Calculated properties

At the MACE-MPA-0 (machine-learned potential) level, rhombohedral Sr2LaIrO6 [R-3, #148] (remark: without LO-TO splitting) shows a highest-frequency Γ mode without LO–TO splitting of 675 cm-1.

According to PBE, tetragonal HfCoNiSi2 [I-4m2, #119] has a cell volume per atom of 13.5 Å³ per atom.

According to PBE+D3(BJ), hexagonal AlBAs2 [P-6m2, #187] (remark: doubtful) has a density of states within about 0.2 eV of the Fermi energy of 0.059 states/eV per atom.

At the PET-OMAD-S (machine-learned potential) level, In5GaBi6 [P-4m2] (+1.5% biaxial strain in the (100) plane) shows an energy difference ΔE with respect to the unstrained lattice of 1.491 meV atom⁻¹ and an average of the two in-plane principal stresses (tension taken as positive) of 0.485 GPa.

According to GFN1-xTB (tight binding), Si3C2Ge [Cm] (remark: without LO-TO splitting) has a highest-frequency Γ mode without LO–TO splitting of 756 cm-1.

At the WC level, orthorhombic NiCu [Cmmm, #65] (under an applied pressure of 9 GPa) (remark: doubtful) shows a density of states within about 0.2 eV of the Fermi energy of 0.835 states/eV per atom.

According to LDA, ScInN2 [I41/amd] has a calculated band gap of 1.52 eV.

According to GFN1-xTB (tight binding), rhombohedral Co3NiGeSi3 [R3, #146] (+1% equibiaxial strain in (0001)) has a cell volume per atom of 11.8 Å³ per atom.

According to PBE+D3(BJ), HfZrCl8 [P2] (+3% biaxial strain in the (001) plane, other dimensions held) has an average nearest-neighbor distance of 2.392 Å, a shortest bond length from Cl to its first coordination sphere of 2.312 Å and a d_max from Cl to its first coordination shell of 2.684 Å.

As measured, ZrN (NaCl type, Fm-3m) has a shear modulus of 159 GPa. As measured, ZrN (fcc, Fm-3m) has a Young's modulus of 510 GPa. According to PET-OMAD-S (machine-learned potential), hexagonal ZrN [P63/mmc, #194] has a G_VRH of 113.5 GPa, a Hill-averaged Young's modulus of 291.3 GPa, a c11 of 368.8 GPa, a c12 of 108.0 GPa, a c13 of 149.5 GPa and a c33 of 493.1 GPa.

According to MACE-MPA-0 (machine-learned potential), SrLuGaO4 [I4mm] (remark: without LO-TO splitting) has a highest-frequency Γ mode without LO–TO splitting of 708 cm-1.

At the PBEsol level, trigonal Cu2SbBr [P3m1, #156] shows a cell volume per atom of 21.5 Å³ per atom.

In the lab, Ga2AlN3 (alloy, P63mc) shows a band gap of 4.09 eV (film, photoluminescence peak). According to PBE0@PBE, monoclinic Ga2AlN3 [Cm, #8] (+1.5% equibiaxial strain in (001)) has a calculated band gap of 4.14 eV.

At the PBE+D3(BJ) level, ZrSSe [P3m1] (+1.2% uniaxial strain along [11-20]) shows a lowest zone-center optical phonon frequency (negative if imaginary) of 114.4 cm-1.

At the PBE+D3(BJ) level, trigonal In2Ga2Se3Te [P3m1, #156] (+0.5% equibiaxial strain in (0001)) shows an energy difference ΔE with respect to the unstrained lattice of 0.291 meV atom⁻¹ and an average of the two in-plane principal stresses (tension taken as positive) of 0.397 GPa.

According to r2SCAN, a sheet of GaSe has an electron affinity of 3.58 eV.

At the PBE level, ZrO2 [P42/nmc] (-3.6% biaxial strain in the (110) plane) (remark: doubtful) shows a hole effective mass (harmonic mean over directions) of 1.072 m₀.

Experimentally, unstrained GaAs (F-43m) has a hole mass of 0.5 m_e (298 K). At the PBE+D3 level, cubic GaAs ([110]–[001] shear strain: +1.5%) (remark: doubtful: the gap is so narrow that the bands may be inverted) shows a hole effective mass (harmonic mean over directions) of 0.049 m₀.

At the PBEsol level, Ni4GeSi3 [Amm2] (+0.75% biaxial strain in the (001) plane) shows a calculated band gap of 0.00 eV.

According to EAM (force field), monoclinic Fe3PtNi2 [C2/m, #12] (remark: without LO-TO splitting) has a highest-frequency Γ mode without LO–TO splitting of 285 cm-1.

At the r2SCAN level, orthorhombic Ga6AlSb7 [Imm2, #44] (under an applied pressure of 3 GPa) shows an average electron effective mass of 0.14 m₀.

At the PBE+U level, orthorhombic GdAuAl [Pnma, #62] shows a calculated k-mesh bandgap (can be wider than the actual bandgap, values under 0.1 eV given as 0) of 0.00 eV.

At the PBE level, tetragonal PbCaCd2O4 [P4/mmm, #123] shows a cell volume per atom of 15.9 Å³ per atom.

At the PET-OMat-S (machine-learned potential) level, In5ScN6 [P31m] shows a formation enthalpy of -0.25 eV per atom.